Calculated properties

Compound & Symmetry & Case & Method & Remark & Result & experiment \\
\hline
β-NaFeO2-type magnesium silicon nitride & - & - & PBEsol+D3 & doubtful: it includes the strain energy of another functional's geometry & energy of formation -1.52 eV/atom & - \\
Ba3Si4 & P42/mnm & neutral Si vacancy (3-fold site), 28-atom cell, Ba-rich & PET-MAD-S 1.6 (machine-learned potential) & - & defect formation energy 0.14 eV & - \\
YCaAsS & P4/mmm & - & revPBE & - & density of states within about 0.2 eV of the Fermi level 0.034 states/eV per atom & - \\
CoAu & P4/mmm & (110) surface, 5.9 Å film & EAM (force field) & - & surface energy 1.41 J/m2 & - \\
Ga8Se5TeS2 & - & free-standing 2D crystal & MS2 & doubtful & ionization energy 5.69 eV & - \\
double perovskite AgRb2SbCl6 & - & - & DFT (LDA) & - & energy of formation -1.43 eV/atom & - \\
Ge3Sn3Si2 & Cm & - & DFT-PBE & doubtful: it includes the strain energy of another functional's geometry & energy of formation 0.10 eV/atom & - \\
GaAlAg2As2I2(100) slab & C2 & 9.2 Å thick layer & DFT-r2SCAN & - & electron affinity 4.17 eV & - \\
orthorhombic nickel monosilicide(100) slab & Pnma & 7.6 Å thick layer & AM05 & - & density of states within about 0.2 eV of the Fermi level 0.560 states/eV per atom & - \\
cinnabar cadmium(II) telluride & - & As-for-Te substitution (AsTe), substitution level 1/12 & PBE+D3(BJ) & doubtful & substitution energy 1.38 eV & - \\
NbTa2N3 & Amm2 & O-for-N substitution (ON) (next to 2 Nb and 4 Ta), substitution level 1/15 & DFT-PBEsol & - & density of states within about 0.4 eV of the Fermi level 0.099 states/eV per atom & - \\
Co2Fe & - & (0001) surface slab, ~12 Å thick ({111} of the parent cubic lattice), outermost Co replaced by Pd & DFT (LDA) & - & density of states within about 0.2 eV of the Fermi level 0.923 states/eV per atom; spin polarisation near the Fermi level -49.85 %; largest spin moment on one atom 2.604 μB & - \\
In3GaN4 & Cm & (010) surface, 8.6 Å film & PBEsol+D3(BJ) & - & ionization energy 5.32 eV & - \\
Ti4CS & I-4m2 & (100) surface, 4.5 Å film & RPBE & - & work function 3.17 eV & - \\
AlGa3InP5 & R3m & neutral Ga monovacancy (VGa) (site 1 of 3), vs. pure elements, 40 atoms/cell & rev-vdW-DF2 & doubtful: it includes the strain energy of another functional's geometry & defect formation energy 3.97 eV & - \\
TiZrTeSe3 & - & free-standing 2D crystal & DFT-PBE & - & work function 5.08 eV & - \\
MoWSe4 & P-6m2 & neutral Se monovacancy (VSe) (next to 3 Mo), vs. pure elements, 24 atoms/cell & PW91 & doubtful: it includes the strain energy of another functional's geometry & defect formation energy 2.71 eV & - \\
PbO (plumbous oxide) & - & Al-for-Pb substitution (AlPb) in a sheet, dopant: Al, 25% & WC & - & net spin moment of the cell 1 μB; largest spin moment on one atom 0.571 μB & - \\
SrFe2As2 (strontium iron arsenide) & - & (101) surface slab, t ≈ 8 Å, outermost As atoms replaced with Bi & DFT-PBE & - & mean distance to the nearest neighbour 2.569 Å; height between the outermost atoms 7.619 Å; distance from a replaced site to the nearest atom of the rest of the film 2.608 Å & - \\
BeLiAs(100) slab & P4/nmm & 5.6 Å thick layer & AM05 & - & ionization energy 4.24 eV & - \\
MoTaS4 & P-6m2 & - & DFT-r2SCAN & doubtful & density of states within about 0.4 eV of the Fermi level 0.328 states/eV per atom & - \\
KRbS3(100) slab & Cmc21 & 14.7 Å thick layer & SCAN & doubtful: it includes the strain energy of another functional's geometry & surface energy 0.31 J/m2 & - \\
Al4As3Sb(010) slab & Cm & 8.2 Å thick layer & DFT-PBEsol & - & ionization energy 5.24 eV & - \\
orthorhombic sodium borofluoride & - & - & DFT-PBEsol & - & volume 12.0 Å³/atom & volume = 12.11 Å³/atom (diffraction) \\